TaRuN2 (P-6, no. 174)
functional: GGA-PBE
mean atomic volume: 11.1 Å3/atom

HfZr2O6 (P-3m1)
functional: r2SCAN meta-GGA
calculated lowest direct band-gap energy E_dir: 4.213 eV

Ni2SbBr (P-4m2, no. 115)
functional: HSE06 hybrid DFT
calculated VBM–CBM gap: 0.99 eV

hexagonal close-packed Ir, -3% biaxial strain in the (0001) plane, other dimensions held
functional: GGA-PBEsol
D(E) averaged from about 0.2 eV below to about 0.2 eV above E_F: 1.051 states/eV per atom
average electron speed at the Fermi level: 6.142 10⁵ m/s
energy relative to the unstrained structure: 77.88 meV atom⁻¹
average in-plane stress (tensile positive): -32.00 GPa

W4SeS7 (Cm), -2.4% biaxial strain in the (100) plane
functional: GFN1-xTB (tight binding)
mean atomic volume: 16.6 Å3/atom

Cr4GaB2C (P63/mmc, no. 194)
functional: GGA-PBE
mean atomic volume: 10.1 Å3/atom

Mn4N (Pm-3m, no. 221)
functional: r2SCAN meta-GGA
magnetic moment per atom: 2.17 μ_B/atom
experimental value: saturation moment per atom 0.228 μB (fcc)

LaFeSe3 (Pm-3m)
functional: SevenNet-l3i5 (machine-learned potential)
ΔE_f: -0.87 eV atom⁻¹

AlAs (P63mc, no. 186), on the lattice of AlP
functional: HSE06 hybrid DFT
calculated VBM–CBM gap: 2.40 eV
experimental value: unstrained AlAs (F-43m): band gap 2.16 eV

NiPt3GeSi3 (Pm, no. 6), -1.2% biaxial strain in the (010) plane
functional: GGA-PBE
unit cell dimension a: 5.481 Å
cell length b: 3.644 Å
c-axis length: 5.933 Å
ρ: 11.22 g/cm^3
average nearest-neighbor distance: 2.414 Å
minimum first-shell distance around Ni: 2.367 Å

CdSnSeTe (P4/mmm)
functional: GGA-PBEsol
ρ: 6.872 g/cm^3
average nearest-neighbor distance: 2.956 Å
unit cell dimension a: 4.181 Å
c-axis length: 6.051 Å
Cd-site bond length averaged over the 6 nearest neighbours: 2.979 Å

AlInGa2As4 (P-4m2)
functional: GGA-PBEsol
calculated VBM–CBM gap: 0.34 eV

Au3Ag2 (P-3m1, no. 164), on the lattice of Au3In2
functional: GGA-PBE
D(E) averaged from about 0.2 eV below to about 0.2 eV above E_F: 0.288 states/eV per atom

MnFe2Pt4Ni5 (P4mm), -3% uniaxial strain along [001]
functional: PET-OMat-S (machine-learned potential)
mean atomic volume: 12.7 Å3/atom

Mo6AlSn (Pm-3, no. 200)
functional: PET-MAD-S 1.6 (machine-learned potential)
G_Hill: 117.6 GPa
Hill-averaged Young's modulus: 292.8 GPa
c11: 388.2 GPa
c12: 93.36 GPa
c44: 101.0 GPa
Hill-averaged Poisson ratio: 0.245

TiMoAl2 (P4/mmm)
functional: PET-OMat-S (machine-learned potential)
mean atomic volume: 15.8 Å3/atom

Ti3P-type Ta3Si, -1.6% uniaxial strain along [001]
functional: r2SCAN meta-GGA
strain averaged over the two transverse directions: 0.476 %

PbZnSSe (P3m1, no. 156)
functional: GLLB-SC
calculated VBM–CBM gap: 1.97 eV

NbWAl10 (P312, no. 149), +0.75% biaxial strain in the (0001) plane
functional: GGA-PBE
calculated VBM–CBM gap: 0.00 eV

H4MnO2Cl2 (C2/m)
functional: AM05
max. atomic spin moment m_s: 4.592 μ_B

MnFe2Ni3 (P2/m, no. 10)
functional: GGA-PBE
mean atomic volume: 11.6 Å3/atom

SrGaSnH (P3m1, no. 156)
functional: GGA-PBE
lowest optical phonon frequency at Γ (imaginary shown as negative): 97.19 cm^-1

Sc3InAlN5 (R3m, no. 160), +2% uniaxial strain along [1-100], other dimensions held
functional: GGA-PBE
average nearest-neighbor distance: 2.226 Å
minimum first-shell distance around Sc: 2.240 Å
largest Sc–ligand distance in the first coordination shell: 2.287 Å

Ni3Au (R-3m, no. 166)
functional: SevenNet-l3i5 (machine-learned potential)
lowest optical phonon frequency at Γ (imaginary shown as negative): 63.71 cm^-1